Simulation summary

Mn7SiO12 in I41/acd
functional: RPBE
remark: in its own antiferromagnetic order
net magnetization: 0.0 μB/atom

TbPO4 in I41/amd
functional: HSEsol
bulk modulus B_0: 160 GPa

NaCl-type LaN
functional: r2SCAN0
lattice constant a: 5.293 Å
observed: a = 5.295 Å (NaCl type)

RbCuZrSe3 in Cmcm
functional: PBE+D3
lattice constant a: 3.861 Å
unit cell dimension b: 15.060 Å
c lattice constant: 10.116 Å
observed: a = 3.895 Å (single crystal, 293 K, single-crystal X-ray diffraction, on the paper's own axes)